LDA predicts that a sheet of ordered W<sub>0.5</sub>Mo<sub>0.5</sub>S<sub>0.5</sub>Se<sub>1.5</sub> (space group No. 31) (number of layers: 4) (remark: doubtful) has a conduction-band effective mass of 0.79 m0.
vdW-DF-cx predicts that a neutral lithium-on-silver antisite defect in intermetallic Li<sub>3</sub>Ag (space group No. 225) (32-atom host supercell, Ag-rich regime) has a ΔE<sub>f</sub> of 0.7 eV.
r2SCAN predicts that the (110) surface plane of intermetallic NiAgCu<sub>2</sub> (space group No. 99) (t<sub>film</sub> = 7.6 Å) has a workfunction of 4.6 eV.
PBE predicts that the (100) surface plane of rutile GeO<sub>2</sub> (t<sub>film</sub> = 11.1 Å) has an ionization potential (IP) of 8.3 eV.
PBEsol predicts that the (001) surface plane of intermetallic Ni<sub>3</sub>In<sub>2</sub>Bi<sub>2</sub> (space group No. 12) (t<sub>film</sub> = 15.4 Å) has a calculated band gap of 0.0 eV.
PET-MAD-S 1.6 (machine-learned potential) predicts that intermetallic SrLa<sub>2</sub>In (space group No. 225) (remark: doubtful: the cell and its end members may not have kept one structure) has a mixing enthalpy with respect to Fm-3m Sr<sub>3</sub>In and Fm-3m La<sub>3</sub>In of 49.18 meV/atom.
PBE gives the (11-20) surface plane of ZnBe<sub>3</sub>S<sub>2</sub>Te<sub>2</sub> (space group No. 160) (t<sub>film</sub> = 9.6 Å) a specific surface energy of 0.3 J m-2.
PET-OMat-S (machine-learned potential) predicts that niobium on the hafnium site (site 2 of 2) in ordered Hf<sub>0.8</sub>Ti<sub>0.2</sub>N (space group No. 139) (1/20 substitution) has a substitution energy of 1.5 eV.
MACE-MPA-0 (machine-learned potential) gives the (11-20) surface plane of niccolite (NiAs) (t<sub>film</sub> = 7.3 Å) a specific surface energy of 0.9 J m-2.
PBE gives the (100) surface plane of cobalt nickel silicide (CoNiSi<sub>2</sub>) (space group No. 4) (t<sub>film</sub> = 13.2 Å) a calculated band gap of 0.0 eV.
PBEsol predicts that the (10-10) surface plane of aluminum nitride (AlN) (t<sub>film</sub> = 16.2 Å) has a calculated band gap of 2.8 eV. Experimentally, bulk AlN (2H, P63mc) has a band gap of 6.2 eV (direct).
PBEsol gives a neutral Sn vacancy in spinel Zn2SnO4 (space group Fd-3m) (28-atom cell, from the pure elements) a ΔE<sub>f</sub> of 8.8 eV.
PBE predicts that a (11-20) film of magnesium telluride (MgTe) (around 9 Å in thickness) has an ionization potential (IP) of 5.9 eV.
PBE predicts that a neutral sulfur-site vacancy (site 3 of 3) in ordered ZnS<sub>0.5</sub>Se<sub>0.5</sub> (space group No. 156) (36-atom supercell, elemental reference states) has a ΔE<sub>f</sub> of 3.6 eV.
HSE06@PBE predicts that ordered InGa<sub>0.5</sub>Al<sub>0.5</sub>O<sub>3</sub> (space group No. 187) has a calculated max. energy gap near E<sub>F</sub> of 3.188 eV and a calculated energy of the lowest unoccupied state relative to the highest occupied state of 3.188 eV.
PBEsol gives the (001) surface plane of Nb<sub>2</sub>CrCN<sub>2</sub> (space group No. 71) (t<sub>film</sub> = 18.4 Å) an avg. NN distance r<sub>NN</sub> of 2.089 Å, a geometric slab thickness excluding atomic radii of 16.82 Å and a shortest interatomic contact of 2.017 Å.
PW91 predicts that a neutral iodine-site vacancy (site 1 of 3) in sodium aluminum iodide (NaAlI<sub>4</sub>) (space group No. 62) (24-atom supercell) (remark: doubtful) has a calculated max. energy gap near E<sub>F</sub> of 1.341 eV.
PET-OMat-S (machine-learned potential) gives a neutral zinc-site vacancy (site 1 of 5) in Zn<sub>5</sub>CdS<sub>5</sub>Se (space group No. 156) (36-atom supercell, elemental reference states) a ΔE<sub>f</sub> of 3.6 eV.
PBEsol gives hexagonal BaCl<sub>2</sub> a cell parameter a of 7.978 Å, a cell length c of 4.582 Å, a crystallographic density D<sub>x</sub> of 4.107 g/cm3, an avg. NN distance r<sub>NN</sub> of 3.108 Å and a shortest interatomic contact of 3.014 Å. Experimentally, BaCl2 (P-62m) has a = 8.113, c = 4.675 Å (hexagonal). Experimentally, BaCl2 (Pnma) has a density of 3.856 g/cm³ (listed as specific gravity).
HSE06 gives As2Se3 (space group P21/c) a calculated band gap of 1.5 eV. In the lab, As2Se3 (P21/c) shows an optical gap of 2.1 eV (crystalline, absorption energy).
PBE predicts that fcc Ru has a D(E) averaged from about 0.4 eV below to about 0.4 eV above E<sub>F</sub> of 0.987 states/eV per atom.
PBE gives Ti substituting for Nb in Ta2NbC3 (space group C2/m) (1 in 5) a cell parameter a of 5.472 Å, a lattice parameter b of 9.490 Å, a cell length c of 3.162 Å, an avg. dopant–NN distance (6 neighbors) of 2.218 Å and a relative variation of the volume per atom of -0.589 %.
PBE gives the (100) surface plane of FeB-type TiSi (space group No. 62) (t<sub>film</sub> = 16.3 Å) a workfunction of 2.9 eV.
r2SCAN+SOC predicts that a neutral Nb vacancy (site 1 of 2) in HfTaNb2C4 (space group P4mm) (32-atom cell) has a D(E) averaged from about 0.4 eV below to about 0.4 eV above E<sub>F</sub> of 0.262 states/eV per atom.
PBE predicts that B1 PbTe has a K<sub>0</sub> of 39 GPa. Experiment gives it a bulk modulus of 45.6 GPa (rock salt, 0 K, ultrasonic wave velocity in single crystal).
MACE-MPA-0 (machine-learned potential) gives antimony on the tellurium site in ordered Cd<sub>0.25</sub>Hg<sub>0.75</sub>Se<sub>0.5</sub>Te<sub>0.5</sub> (space group No. 35) (1/8 substitution) a substitution energy of 0.9 eV.
PET-OMAD-S (machine-learned potential) gives the (11-20) surface plane of PdTeSe (space group No. 156) (t<sub>film</sub> = 7.8 Å) a specific surface energy of 0.8 J m-2.
LDA (VWN) gives ordered SnSe<sub>0.5</sub>S<sub>1.5</sub> (space group No. 164) a calculated band gap of 1.0 eV.
SevenNet-l3i5 (machine-learned potential) gives the (111) surface plane of L12 Sn<sub>3</sub>La (t<sub>film</sub> = 8.3 Å) a specific surface energy of 0.3 J m-2.
MACE-MPA-0 (machine-learned potential) predicts that the (001) surface plane of titanium chromium silicide (TiCr<sub>2</sub>Si<sub>6</sub>) (space group No. 21) (t<sub>film</sub> = 12.7 Å) has a specific surface energy of 1.9 J m-2.
r2SCAN+rVV10 gives Ir3Ge7-type Mo<sub>3</sub>Sb<sub>7</sub> a D(E) averaged from about 0.4 eV below to about 0.4 eV above E<sub>F</sub> of 0.816 states/eV per atom.
PBEsol gives scandium gallium aluminum oxide (ScGa<sub>2</sub>AlO<sub>6</sub>) (space group No. 146) (remark: doubtful) a harmonic average of the effective mass of holes over crystal directions of 2.403 m0.